Calculated properties

At the DFT (PBE) level, the FeB-type ZrGe(010) surface (3.9 Å film) shows an avg. NN distance r_NN of 2.690 Å, a slab thickness between the outermost nuclei of 2.275 Å and a minimum interatomic distance of 2.591 Å.
At the HSEsol level, H4MnO2Br2 (C2/m) (remark: not the ground state) shows a maximum local spin moment of 4.578 μB.
According to DFT (PBEsol), rock salt YN has an average volume per atom of 14.4 Å^3/atom. In experiments on it, the volume is 14.50 Å³/atom (diffraction).
According to r2SCAN+rVV10, a 2D form of monoclinic InTeI (P2_1/c) (2 layers) has an EA of 4.56 eV.
According to hybrid DFT (HSE06), a neutral S vacancy defect in monoclinic PdSeS (P2_1/c) (24-atom cell) has a calculated maximum bandgap in the neighbourhood of the Fermi energy of 0.525 eV and a calculated E_gap (HOMO-LUMO) of 0.525 eV. When undoped PdSeS (PdS2 type) is measured, the band gap is 0.65 eV.
At the PBE0@PBE level, monoclinic GeP (C2/m) shows a calculated E_g (direct) of 1.349 eV. Experimentally, it has a band gap of 0.9 eV.
At the PBE+D3(BJ) level, a 2D form of rhombohedral BeSiCTe (R3m) (2 layers) (remark: doubtful) shows a work function Φ of 4.87 eV.
According to DFT (r2SCAN), tetragonal ordered Hf0.5Zr0.5SiO4 (I-4m2) has an average volume per atom of 10.9 Å^3/atom.
According to PBE0, rhombohedral ordered LiTa0.5Nb0.5O3 (R3) has a calculated maximum bandgap in the neighbourhood of the Fermi energy of 5.774 eV and a calculated E_gap (HOMO-LUMO) of 5.774 eV.
At the HSEsol level, the (11-20) surface of ScInN2 (R-3m) (9.9 Å film) shows a calculated E_g (direct) of 1.286 eV.
According to DFT (PBEsol), the (100) surface of Ag2CuSb (Pmn21) (9.2 Å film) has a specific surface energy of 0.69 J/m^2.
At the MACE-MPA-0 (machine-learned potential) level, the monoclinic CoCu2(100) surface (C2/m) (6.1 Å film) shows a specific surface energy of 1.80 J/m^2.
According to DFT (PBE), a F-on-O substitution (6-fold site) in tetragonal Sr2TiRuO6 (I4/m) (16.7% F) (remark: doubtful) has a density of states within about 0.4 eV of the Fermi energy of 0.279 states/eV per atom and a spin polarisation in the vicinity of the Fermi level of -57.39 %.
At the PBE+D3(BJ) level, the β-GaN(110) surface (4.8 Å film) (remark: doubtful: it includes the strain energy of another functional's geometry) shows a specific surface energy of 2.12 J/m^2.
At the DFT (r2SCAN) level, a (001) surface slab of Ru2Al3 (about 7 Å thick) shows a work function Φ of 3.30 eV.
According to r2SCAN+D4, the (110) surface of Au3CuIn2 (P4mm) (7.5 Å film) has a work function Φ of 4.49 eV.
At the DFT (PBEsol) level, a Mo-on-vanadium substitution in cubic VC (1 in 16) shows a density of states within about 0.4 eV of the Fermi energy of 0.553 states/eV per atom.
At the PBE+D3(BJ) level, SnSiO4 (C2221) (remark: doubtful: it relaxed to a cell whose proportions differ from the given one's by over 8%) shows an average volume per atom of 14.2 Å^3/atom.
According to DFT (PBEsol), monoclinic TaVH (Cm) has a cell parameter a of 9.100 Å, a b-axis lattice constant of 6.409 Å, a unit-cell parameter c of 6.285 Å and a cell angle beta (conventional cell) of 133.3 degrees.
At the DFT (PBEsol) level, the TiN(001) surface (4.2 Å film) shows a work function Φ of 2.63 eV. As measured, TiN (Fm-3m) has a work function of 3.74 eV (approximate value).
According to DFT (r2SCAN), neutral Si on the Mg site in cubic ordered Mg2Sn0.5Si0.5O4 (F-43m) (28-atom cell) (remark: doubtful: the moment doesn't fit the electron count, so bands are partly filled on this k-mesh) has a total spin moment m_s of the cell of 1.087 μB and a maximum local spin moment of 0.299 μB.
At the DFT (r2SCAN) level, CoNiSi2 (P21) shows a ΔH_f of -0.45 eV per atom.
At the DFT (r2SCAN) level, the (100) surface of Li3PS4 (I-42m) (11.1 Å film) (remark: doubtful: it includes the strain energy of another functional's geometry) shows a specific surface energy of 0.53 J/m^2.
At the HSE06@PBE level, a 2D form of 2H-WTe2 (3 layers) shows a calculated E_g (direct) of 1.558 eV.